First-principles data

r2SCAN+rVV10 gives neutral antisite Mo on the W sublattice (site 1 of 3) in Mo1 O12 W3 [P4mm, tetragonal] (32-atom supercell, referenced to the pure elements) (remark: doubtful: it includes the strain energy of another functional's geometry) a defect formation energy of 0.90 eV.
DFT (PBEsol) gives Nb substituting for Hf (site 1 of 3) in Hf3MoN4 [Pmn21] (16.7% Nb) a density of states within about 0.4 eV of the Fermi level of 0.351 states/eV per atom.
GFN1-xTB (tight binding) gives neutral antisite Si on the Ge sublattice (next to 2 Ge and 2 Si) in Ge2 Si1 [Imma, orthorhombic] (30-site supercell) a calculated widest gap near the Fermi level of 0.212 eV and a calculated gap between filled and empty levels of 0.212 eV.
DFT (PBE) predicts that Al1 Ga1 In2 O6 [Cm, monoclinic] (remark: doubtful: it includes the strain energy of another functional's geometry) has an energy of formation of -1.83 eV/atom.
r2SCAN meta-GGA gives a Sn atom occupying a Bi lattice site in a sheet of Bi1 Sb1 Se1 Te2 (1/4 substitution) a work function of 4.93 eV.
r2SCAN meta-GGA gives Ga2 H2 Sr1 [P-3m1, trigonal] a lattice constant a of 4.378 Å and a lattice constant c of 4.726 Å. In experiments on it, a = 4.393, c = 4.699 Å (diffraction).
DFT (PBE) predicts that Co1 Ni1 Si2 V2 [R3m, rhombohedral] (remark: doubtful) has a density of states within about 0.4 eV of the Fermi level of 0.702 states/eV per atom and a spin polarisation near the Fermi level of 49.96 %.
rSCAN gives the neutral Ge vacancy (site 1 of 2) in Ge1 N4 Si1 Sn1 [Pm, monoclinic] (28-site supercell) (remark: doubtful) a net spin moment of the cell of 4 μB.
AM05 predicts that Pb1 Se4 Sn3 [Pm-3m, cubic] has an energy of formation of -0.44 eV/atom.
DFT (PBE) predicts that a (11-20) slab of Bi1 Br1 Hg1 Zn1 [P3m1, trigonal] (film thickness 9.4 Å) has an electron affinity of 4.17 eV.
WC predicts that the (110) surface of zinc-blende SiGe [F-43m] (11.8 Å film, hydrogen-capped) has an electron affinity of 3.57 eV.
PW91 predicts that Mo1 N2 W1 [P3m1, trigonal] has a density of states within about 0.4 eV of the Fermi level of 0.374 states/eV per atom.
DFT (PBE) predicts that MoPt2 [Immm] has a lattice constant a of 2.780 Å, a lattice constant b of 3.973 Å, a lattice constant c of 8.357 Å, a density of 17.49 g/cm³, a mean distance to the nearest neighbour of 2.746 Å and a shortest distance between two atoms of 2.729 Å. When MoPt2 (Immm) is measured, a = 2.765, b = 3.938, c = 8.296 Å (diffraction, on the paper's own axes).
rVV10 predicts that the (010) surface of In2GaP3 [Imm2] (18.2 Å film) (remark: doubtful: it includes the strain energy of another functional's geometry) has a surface energy of 0.83 J/m2.
DFT-LDA predicts that Mg1 O3 Si1 [C2/m, monoclinic] has a calculated smallest direct gap of 4.350 eV. In the lab, Mg1 O3 Si1 (enstatite, Pbca) shows a band gap of 8.8 eV (300 K, normal-incidence specular reflectance).
optB88-vdW gives the (11-20) surface of Zn2SSe [R3m] (7.9 Å film) an electron affinity of 4.14 eV.
DFT (PBE) predicts that a (100) slab of Ni2 Ru1 Si6 [I4/mmm, tetragonal] (film thickness 3.9 Å) has a work function of 4.48 eV.
AM05 predicts that a Cd atom occupying an Al lattice site in Al1 In2 Sb3 [I-4m2, tetragonal] (1/5 substitution) (remark: doubtful: it includes the strain energy of another functional's geometry) has a substitution energy of 0.34 eV.
HSE06@PBE gives the neutral Se vacancy in Cd3 S2 Se1 [P3m1, trigonal] (24-site supercell) a calculated widest gap near the Fermi level of 1.485 eV and a calculated gap between filled and empty levels of 1.485 eV.
DFT (PBEsol) predicts that a (111) slab of Ag3 Ni1 [Pm-3m, cubic] (film thickness 4.6 Å) (remark: doubtful: it includes the strain energy of another functional's geometry) has a surface energy of 1.19 J/m2.
AM05 gives a N atom occupying an O lattice site (3-fold site) in monoclinic BaBiO3 [C2/m, monoclinic] (x_N = 16.7%) a density of states within about 0.4 eV of the Fermi level of 0.242 states/eV per atom.
PET-MAD-S 1.6 (machine-learned potential) gives Al3 Ga1 P4 [P-43m, cubic] a volume of 20.5 Å³/atom.
r2SCAN meta-GGA predicts that a (100) slab of tetragonal KHF2 (film thickness 13.7 Å) has an electron affinity of 0.84 eV.
MS2 predicts that a (010) slab of B1 Rb1 Se3 [P21/c, monoclinic] (film thickness 6.1 Å) (remark: doubtful: it includes the strain energy of another functional's geometry) has a surface energy of 0.12 J/m2.